| formula | space group | theory | V/N [Å^3/atom] | experimental value |
|---|---|---|---|---|
| Fe2HfSc | Fm-3m | r2SCAN | 16 | - |
| C5H4ClNO | Fdd2 | r2SCAN+rVV10 | 11 | volume = 11.32 Å³/atom (100 K, diffraction) |
| Al8Co2Nd | Pbam | r2SCAN | 16 | - |
| Ti4Mn3Au | P4/mmm | r2SCAN | 14 | - |
| Ag3Ca2MgZn4 | P-4m2 | r2SCAN | 20 | - |
| AgMnS2 | Cm | r2SCAN | 19 | - |
| AgCrO6Se2 | Pna21 | r2SCAN+U | 14 | - |
| Fe4Ga9La11 | Cmmm | r2SCAN | 25 | - |
| NiZnGa4 | P4/mcc | r2SCAN | 15 | - |
| Cs2Li2PaSe4 | C2/m | r2SCAN+rVV10 | 29 | - |
| CoCuFrS2 | I-4m2 | r2SCAN | 23 | - |
| Mg3NSn | Pm-3m | r2SCAN | 17 | - |